Calculated properties

PBE+D3(BJ) gives a two-dimensional crystal of 3R-molybdenum diselenide [R3m, no. 160] (3-layer-thick film) (remark: doubtful) an E_vac − E_VBM of 4.84 eV.
PBE predicts that a two-dimensional crystal of monoclinic Mo2 S3 Se3 W1 [Cm, no. 8] (2-layer-thick film) (remark: doubtful) has an E_vac − E_VBM of 4.91 eV.
r2SCAN gives a two-dimensional crystal of Hf1 S6 Se2 Sn3 an E_vac − E_VBM of 6.70 eV.
revPBE gives the (100) surface plane of monoclinic N5 Sc4 Y1 [C2/m, no. 12] (slab thickness = 9.4 Å) an E_vac − E_VBM of 3.26 eV.
PBE+D3(BJ) predicts that a two-dimensional crystal of monoclinic Ga3 Ge4 Te4 Tl1 [Cm, no. 8] (number of layers: 1) (remark: doubtful) has an E_vac − E_VBM of 4.82 eV.
HSE06@PBE predicts that the (001) surface plane of anosovite-type tantalum(V) nitride (slab thickness = 5.1 Å) has an E_vac − E_VBM of 5.79 eV. In experiments on Ta3N5 (orthorhombic, Cmcm), the ionisation energy is 6.2 eV (nanostructure, UPS).
PBEsol gives the (010) surface plane of monoclinic Nb1 O5 Ta1 [P21/m, no. 11] (slab thickness = 5.7 Å) an E_vac − E_VBM of 6.20 eV.
HSE06 predicts that the (11-20) surface plane of trigonal Ge1 Se1 Sn2 Te2 [P3m1, no. 156] (slab thickness = 4.3 Å) has an E_vac − E_VBM of 5.12 eV.
HSE06@PBE gives the (100) surface of Ga3PAs2 [Pmn21] (7.9 Å film) an E_vac − E_VBM of 5.47 eV.
PBE predicts that the (11-20) surface plane of rhombohedral K1 S2 Y1 [R-3m, no. 166] (slab thickness = 4.0 Å) has an E_vac − E_VBM of 5.34 eV.
PBEsol gives the (11-20) surface plane of rhombohedral Cd1 Pb1 Te2 [R-3m, no. 166] (slab thickness = 8.8 Å) an E_vac − E_VBM of 4.73 eV.
PBE+D3(BJ) gives the (100) surface of Ga2AlP3 [I-4m2] (3.9 Å film) an E_vac − E_VBM of 5.77 eV.